1. B2 NiAl in Pm-3m: EAM (force field) bulk modulus K 100 GPa [expt.: bulk modulus 166 GPa]
2. TiCuAl4 in Amm2, +1% biaxial strain in the (001) plane: EAM (force field) ΔE vs. the undeformed cell 0.921 meV atom⁻¹, average in-plane stress (tensile positive) 0.882 GPa
3. Mg2LaNbO6 in Fm-3m: PBEsol volume 15.2 A^3/atom
4. ordered Sn1.5Ge1.5N4 in Pm: PET-MAD-S 1.6 (machine-learned potential) (remark: without LO-TO splitting) highest-frequency Γ mode without LO–TO splitting 869 cm⁻¹
5. In3GaTe2Se2, 2D sheet, -1% uniaxial strain in its plane, at right angles to a shortest lattice vector: HSE06 calculated minimum direct band gap 2.101 eV
6. AgCuIn in I4mm, +1% uniaxial strain along [001]: PBEsol volume 16.5 A^3/atom
7. W2Se3O, 2D sheet: PBEsol (remark: doubtful) E_vac − E_CBM 3.26 eV
8. zavaritskite (BiOF): PBEsol volume 14.3 A^3/atom [expt.: volume 14.66 Å³/atom (diffraction)]
9. HgF2 in P42/mnm: GW (G₀W₀@PBE) calculated band gap 3.69 eV
10. NaLuCo2F8 in I422: PBE+U maximum local spin moment 2.800 μ_B
11. Cd2Hg2Se3Te in Pm: MACE-MPA-0 (machine-learned potential) bulk modulus K 38 GPa
12. SrCaCu2O4 in P4/mmm: PBEsol a 3.858 Å, unit-cell parameter c 6.587 Å, mass density 5.400 g/cc, average nearest-neighbor distance 2.081 Å, shortest Sr nearest-neighbour distance 2.596 Å, longest Sr bond length in the first coordination shell 2.596 Å